Simulation summary

compound; space group; system; theory; remark; result; expt.
Sc3InGa2N6; Amm2; neutral Ga vacancy (site 2 of 2), 24-atom cell; TPSS; -; "calculated width of the largest electronic gap close to E_F 1.017 eV; calculated E_LUMO − E_HOMO 0.000 eV"; -
HgAl2SeTe3; P1, No. 1; neutral Al-site vacancy (site 1 of 2), cell size N_atoms = 35; RS-DDH; -; "calculated width of the largest electronic gap close to E_F 1.046 eV; calculated E_LUMO − E_HOMO 1.046 eV; net magnetic moment of the simulation cell (spin only) 1 μ_B; highest spin moment of any atom 0.315 μ_B"; -
GaAlSeS; P-3m1; neutral S vacancy, 32-atom cell; HSE06+D3(BJ); doubtful: the cell, or its vacuum, may be too small for this result; "calculated width of the largest electronic gap close to E_F 1.357 eV; calculated E_LUMO − E_HOMO 1.357 eV"; -
AgHS; C2/m, No. 12; neutral interstitial H, cell size N_atoms = 24; SCAN; -; "calculated width of the largest electronic gap close to E_F 0.707 eV; calculated E_LUMO − E_HOMO 0.000 eV"; -
ordered InP0.5Sb0.5; P1, No. 1; S incorporated on the Sb sublattice (site 2 of 2), 1/9 substitution; HSE06 hybrid DFT; -; "calculated width of the largest electronic gap close to E_F 0.457 eV; calculated E_LUMO − E_HOMO 0.000 eV"; -
Cu2CdSiS4; Pmn21, No. 31; Zr incorporated on the Cd sublattice, 1/4 substitution; evGW0@r²SCAN; -; calculated width of the largest electronic gap close to E_F 1.514 eV; undoped Cu2CdSiS4 (orthorhombic, Pmn21): band gap = 2.45 eV
chalcopyrite ZnSiAs2; I-42d, No. 122; -; DSH; -; "calculated width of the largest electronic gap close to E_F 1.742 eV; calculated E_LUMO − E_HOMO 1.742 eV"; band gap = 1.7 eV
Cd2Zn2Se3Te; C2, No. 5; As incorporated on the Te sublattice, 1/4 substitution; DFT-LDA; -; "calculated width of the largest electronic gap close to E_F 0.515 eV; calculated E_LUMO − E_HOMO 0.000 eV"; -
chalcopyrite CdSnAs2; -; Zr incorporated on the Sn sublattice, 1/8 substitution; HSEsol; -; "calculated width of the largest electronic gap close to E_F 0.643 eV; calculated E_LUMO − E_HOMO 0.643 eV"; undoped CdSnAs2 (chalcopyrite, I-42d): band gap = 0.26 eV (298 K)
MgGeSn2O6; R3; -; evGW@r²SCAN; -; "calculated width of the largest electronic gap close to E_F 3.782 eV; calculated E_LUMO − E_HOMO 3.782 eV"; -
MnBi2S4; C2/m; -; r²SCAN50; not the ground state; "calculated width of the largest electronic gap close to E_F 4.223 eV; calculated E_LUMO − E_HOMO 4.223 eV; highest spin moment of any atom 4.676 μ_B"; -
K2NaRhH6 (potassium sodium rhodium hydride); P-3m1, No. 164; -; DFT (PBEsol); -; "calculated width of the largest electronic gap close to E_F 2.955 eV; calculated E_LUMO − E_HOMO 2.955 eV"; -
Sc5InN6; Pmmm; C substituting for N (site 2 of 4), 1 in 12; r²SCAN+D3(BJ)-ATM; -; "calculated width of the largest electronic gap close to E_F 0.582 eV; calculated E_LUMO − E_HOMO 0.000 eV"; -
HfTi2GeO8; Pmm2, No. 25; Sb incorporated on the Ge sublattice, 1/4 substitution; HSE06 hybrid DFT; -; "calculated width of the largest electronic gap close to E_F 3.673 eV; calculated E_LUMO − E_HOMO 0.000 eV"; -
ordered ZnS0.625Te0.375; Cm, No. 8; Al incorporated on the Zn sublattice (site 6 of 8), doped with 12.5% aluminum; PBEsol+D3(BJ); -; "calculated width of the largest electronic gap close to E_F 0.871 eV; calculated E_LUMO − E_HOMO 0.000 eV"; -
cubic Hf3N4; -; Pt incorporated on the Hf sublattice, 1/12 substitution; r2SCAN meta-GGA; -; "calculated width of the largest electronic gap close to E_F 0.847 eV; calculated E_LUMO − E_HOMO 0.847 eV"; undoped Hf3N4 (I-43d): band gap = 2.05 eV (soft X-ray absorption and emission spectroscopy)
cubic perovskite BaZrO3; -; -; HSE06 hybrid DFT; -; "calculated width of the largest electronic gap close to E_F 4.751 eV; calculated E_LUMO − E_HOMO 4.751 eV"; band gap = 5.3 eV (cubic perovskite)
Cd3Zn3Se5Te; Cm, No. 8; Al incorporated on the Cd sublattice (site 2 of 3), 1/9 substitution; HSE06 hybrid DFT; -; "calculated width of the largest electronic gap close to E_F 1.626 eV; calculated E_LUMO − E_HOMO 0.000 eV"; -
MgH6Cu3O6Cl2; P-3m1, No. 164; P incorporated on the O sublattice, 1/18 substitution; HSEsol; -; "calculated width of the largest electronic gap close to E_F 1.815 eV; calculated E_LUMO − E_HOMO 1.815 eV; net magnetic moment of the simulation cell (spin only) 8 μ_B; highest spin moment of any atom 0.766 μ_B"; -
HfSnS4 (hafnium tin sulfide); -; two-dimensional crystal; HISS; -; "calculated width of the largest electronic gap close to E_F 2.408 eV; calculated E_LUMO − E_HOMO 2.408 eV"; -
Fe6Nb6SO23; P1, No. 1; -; B3PW91; "not the ground state; doubtful"; "calculated width of the largest electronic gap close to E_F 1.688 eV; calculated E_LUMO − E_HOMO 1.688 eV"; -
La2WO6 (lanthanum tungsten oxide); P21/c, No. 14; S incorporated on the O sublattice (site 2 of 3), 1/24 substitution; HISS; -; "calculated width of the largest electronic gap close to E_F 4.156 eV; calculated E_LUMO − E_HOMO 4.156 eV"; -
LiInSe2 (lithium indium selenide); I41/amd, No. 141; Cl incorporated on the Se sublattice, 1/16 substitution; HSE06 hybrid DFT; -; "calculated width of the largest electronic gap close to E_F 0.774 eV; calculated E_LUMO − E_HOMO 0.000 eV"; undoped LiInSe2 (orthorhombic, Pna21): band gap = 2.86 eV (direct)
perovskite LaZrNO2; -; C incorporated on the N sublattice, 1/8 substitution; DFT (PBEsol); doubtful; calculated width of the largest electronic gap close to E_F 0.829 eV; undoped LaZrNO2 (Pnma): band gap = 2.8 eV
Na2ScCrO4 (sodium scandium chromium oxide); P2/m, No. 10; Co incorporated on the Cr sublattice, 1/4 substitution; r²SCAN0; doubtful; calculated width of the largest electronic gap close to E_F 3.869 eV; -
orthorhombic MgGeN2; -; Bi incorporated on the Mg sublattice, 1/8 substitution; PBEsol+D3; -; "calculated width of the largest electronic gap close to E_F 1.217 eV; calculated E_LUMO − E_HOMO 0.186 eV"; MgGeN2 (Pna21): band gap = 4.28 eV (film, optical transmittance)
BaAgF5; P-1; -; HSE06 hybrid DFT; -; "calculated width of the largest electronic gap close to E_F 4.779 eV; calculated E_LUMO − E_HOMO 3.055 eV"; -
SeO2; P212121, No. 19; In incorporated on the Se sublattice, 1/8 substitution; DD-r²SCANH; doubtful; calculated width of the largest electronic gap close to E_F 2.710 eV; -
Cu2GaAlS4 (copper gallium aluminum sulfide); I-42m, No. 121; Cl incorporated on the S sublattice, 1/16 substitution; HSE06 hybrid DFT; doubtful; "calculated width of the largest electronic gap close to E_F 1.013 eV; net magnetic moment of the simulation cell (spin only) 0.500 μ_B; highest spin moment of any atom 0.179 μ_B"; -
CoPtF6 (cobalt platinum fluoride); R-3, No. 148; Ga incorporated on the Co sublattice, 1/4 substitution; B3PW91; doubtful: the moment doesn't fit the electron count, so bands are partly filled on this k-mesh; "calculated width of the largest electronic gap close to E_F 1.436 eV; calculated E_LUMO − E_HOMO 0.000 eV; net magnetic moment of the simulation cell (spin only) 9 μ_B; highest spin moment of any atom 2.755 μ_B"; -
Zn4STe3; Cm; Al substituting for Zn (site 4 of 4), 12.5% Al; HSE06 hybrid DFT; -; "calculated width of the largest electronic gap close to E_F 1.439 eV; calculated E_LUMO − E_HOMO 0.000 eV"; -
La2NiGaO6 (lanthanum nickel gallium oxide); C2/m, No. 12; neutral O-site vacancy (site 1 of 2), cell size N_atoms = 40; HSE06 hybrid DFT; -; "calculated width of the largest electronic gap close to E_F 0.994 eV; calculated E_LUMO − E_HOMO 0.071 eV; highest spin moment of any atom 1.430 μ_B"; -